Crystal & Symmetry & System & experiment & Method & Remark & Mean atomic volume [Å3/atom] \\
\hline
Pt2Si & I4/mmm & +1.2% biaxial strain in the (100) plane & unstrained Pt2Si (I4/mmm): volume 15.49 Å³/atom (diffraction) & HSE06 & - & 15.5 \\
BN & P-6m2 & pressure: 4.5 GPa & BN (F-43m) at ambient pressure: volume 5.91 Å³/atom (diffraction) & GFN1-xTB (tight binding) & - & 7.9 \\
Ir$_4$ScY$_3$ & P4/mmm & - & - & PET-OMat-S (machine-learned potential) & - & 19.3 \\
ordered ZnS$_{0.25}$Se$_{0.75}$ & Cm & - & - & PBEsol & - & 21.5 \\
PbZn4Se3Te2 & R3m & - & - & N12 & - & 27.2 \\
MgZn2P2 & P-3m1 & - & - & TM & doubtful: the cell isn't fully relaxed & 16.8 \\
NaScS2 & R3m & - & - & r²SCAN & - & 20.4 \\
2H-AlCuO$_2$ & - & - & volume 9.99 Å³/atom (diffraction) & MACE-MPA-0 (machine-learned potential) & - & 10.3 \\